Simulation summary

tetragonal CoHfSi2Zr (space group I-4m2) | PBEsol | cell length a: 3.803 Å | c-axis length: 11.20 Å | density: 7.888 g cm⁻³ | mean nearest-neighbor separation: 2.508 Å
tetragonal TiW8 (space group I4/mmm) | r2SCAN | cell length a: 9.514 Å | c-axis length: 3.165 Å | density: 17.60 g cm⁻³ | mean nearest-neighbor separation: 2.730 Å
η-AuSn4 (space group Ccce), +2% biaxial strain in the (001) plane | r2SCAN | cell length a: 6.623 Å | cell parameter along the b axis: 12.28 Å | c-axis length: 6.411 Å | density: 8.560 g cm⁻³ | mean nearest-neighbor separation: 2.910 Å | shortest bond length from Sn to its first coordination sphere: 2.910 Å; vs measured: AuSn4 (Ccce): a = 6.516 Å (298 K, Bond X-ray diffractometry, on the paper's own axes); unstrained AuSn4 (Aea2): density = 8.931 g/cm³ (297.8 K, specific gravity of alloy at this composition)
tetragonal Ir3V2Zn (space group P4/mmm) | r2SCAN | cell length a: 2.811 Å | c-axis length: 10.44 Å | density: 14.97 g cm⁻³ | mean nearest-neighbor separation: 2.605 Å | shortest bond length from Ir to its first coordination sphere: 2.568 Å | longest Ir bond length in the first coordination shell: 2.811 Å